1. 2H-TaS2, without spin polarization: r²SCAN+D4 calculated density 6.90 g/cm3, electronic DOS g(E_F) 0.762 per eV per atom; vs experimental value: TaS2 (hexagonal, P63/mmc): density 6.86 g/cm³
2. Ti2BaNa4Si10B2O30 (001) surface (No. 2): r2SCAN meta-GGA specific surface energy 1.3 J/m2
3. CdCu2GeTe2S2 (No. 5): r²SCAN+rVV10 calculated density 5.57 g/cm3, formation energy ΔE_cp relative to the most competing phases 40 meV per atom, cohesive energy (E_coh) 3.42 eV atom⁻¹
4. Y3AgGa3 (C2/m), (20-1) surface: r2SCAN meta-GGA vacuum work function 3.1 eV
5. Ba2SnS4 (P21/c): r2SCAN meta-GGA high-frequency dielectric constant ε_∞ (r2SCAN) 4.95
6. GdSiI (P-3m1): r²SCAN+rVV10 net magnetic moment μ 0.0 μ_B/atom
7. Zr5Sb3 (No. 193): r²SCAN+rVV10 calculated density 7.63 g/cm3, formation energy ΔE_cp relative to the most competing phases 20 meV per atom, cohesive energy (E_coh) 5.58 eV atom⁻¹, electronic DOS g(E_F) 0.70 per eV per atom
8. VHoO3 (No. 62): r²SCAN+U+rVV10 (remark: 4f moments left out) net magnetic moment μ 0.0 μ_B/atom
9. InSiS3 (No. 148): r²SCAN, averaged at 300 K, over all directions average hole effective mass 1.15 mₑ
10. Mo2GaC MAX phase (P63/mmc): anisotropic Eliashberg theory in r²SCAN anisotropic Eliashberg T_c (r2SCAN) 10.8 K; vs experimental value: superconducting temperature 4 K (roughly)
11. BaY2NiO5 (Immm): r²SCAN+U maximum on-site magnetic moment 1.61 Bohr magnetons, J_s 0.00 T, min(E_non-FM) − E_FM -57 meV per magnetic atom
12. ScF (No. 225), without spin polarization: r2SCAN meta-GGA volume per atom 14 Å³/atom